First-principles data

InTe (space group P$\bar{6}$m2, hexagonal)
functional: PBE+D3(BJ)
remark: without LO-TO splitting
maximum zone-center phonon frequency (no LO-TO splitting): 202 cm⁻¹

delafossite CuInO$_{2}$, +0.75% (0001) biaxial strain
functional: r²SCAN
remark: without LO-TO splitting
maximum zone-center phonon frequency (no LO-TO splitting): 669 cm⁻¹
measured: unstrained CuInO2 (3-layer polytype, R-3m): highest zone-centre phonon 678 cm⁻¹ (powder, Raman)

Al$_{2}$IrMn (space group P4/mmm, tetragonal)
functional: GGA-PBEsol
remark: without LO-TO splitting
maximum zone-center phonon frequency (no LO-TO splitting): 364 cm⁻¹

Ga$_{2}$N$_{3}$Y (space group Immm, orthorhombic)
functional: MACE-MPA-0 (machine-learned potential)
remark: without LO-TO splitting
maximum zone-center phonon frequency (no LO-TO splitting): 540 cm⁻¹